DFT results

Sr₅Au₄Ge (P4/mmm, #123) by MACE-MPA-0 (machine-learned potential) (remark: without LO-TO splitting) => highest zone-center phonon frequency 130 cm⁻¹
Ba₂Sr₂SO₃ (I4/mmm, #139) by DFT-PBEsol => highest zone-centre vibration of the computed cell 340.0 cm⁻¹
monoclinic wolframite-type CuWO₄, (001) surface plane, 5.0 Å film by DFT-HSE06 (remark: not the ground state) => mean distance to the nearest neighbour 1.784 Å, distance between the film's outermost nuclei 5.269 Å, shortest distance between two atoms 1.749 Å
Ag₃AuS₂ (Ibam, #72), (010) surface plane, 19.0 Å film by r2SCAN+D3(BJ)-ATM => surface energy 0.43 J/m²
H4CuBO4Cl (P4/n), neutral Cl-on-Cu antisite, 44-atom cell by PBEsol+U (remark: doubtful) => net spin moment of the cell 4 μB
TlCl (Fm-3m), (001) surface, 19.0 Å film by DFT-HSE06 => ionization potential 6.02 eV
ordered ScTe₀.₅Se₀.₅ (P6₃/mmc, #194) by PET-OMat-S (machine-learned potential) => shear modulus (Hill average) 39.47 GPa, Young's modulus (Hill average) 99.93 GPa, elastic constant C11 106.6 GPa, elastic constant C12 46.54 GPa, elastic constant C13 53.31 GPa, elastic constant C33 123.3 GPa
Mn2FeGe, (110) film, about 8 Å thick by PBEsol+DMFT => computed band gap 0.00 eV
NaCoF3 (Pnma) by PET-OMat-S (machine-learned potential) (remark: not the ground state) => volume 12.2 Å³ per atom [experimental value: volume 11.83 Å³/atom (293 K, diffraction)]
AuHf (P4/nmm, #129), (001) surface plane, 18.8 Å film by DFT (LDA) (remark: doubtful: it includes the strain energy of another functional's geometry) => surface energy 2.88 J/m²
ordered SrMg₀.₂₅Zn₀.₇₅ (Pmm2, #25) by DFT-r2SCAN => density of states within about 0.4 eV of the Fermi level 0.846 states/eV per atom
BaSrCuGe, (11-20) film, about 9 Å thick (on the ordered crystal's own axes), with La for the outermost Ba by DFT (LDA) (remark: doubtful) => work function 3.16 eV
LiSr2RuO6 (P21/c) by DFT-r2SCAN => density of states within about 0.4 eV of the Fermi level 0.338 states/eV per atom, spin polarisation near the Fermi level 74.51 %, largest spin moment on one atom 0.617 μB
ordered Hf₁.₅Zr₁.₅O (P1, #1) by DFT-r2SCAN => formation energy -1.53 eV per atom
MoRh₃Al₂ (P4/mmm, #123), (110) surface plane, 4.0 Å film by r2SCAN+rVV10 (remark: doubtful) => density of states within about 0.2 eV of the Fermi level 0.942 states/eV per atom
LaLuCu₂O₂Se₂ (P4mm, #99), F replacing O, 1 in 8 by DFT-r2SCAN => lattice constant a 3.929 Å, lattice constant c 8.766 Å, mean distance from the doped site to its 4 nearest neighbours 2.419 Å, change in volume per atom -0.258 %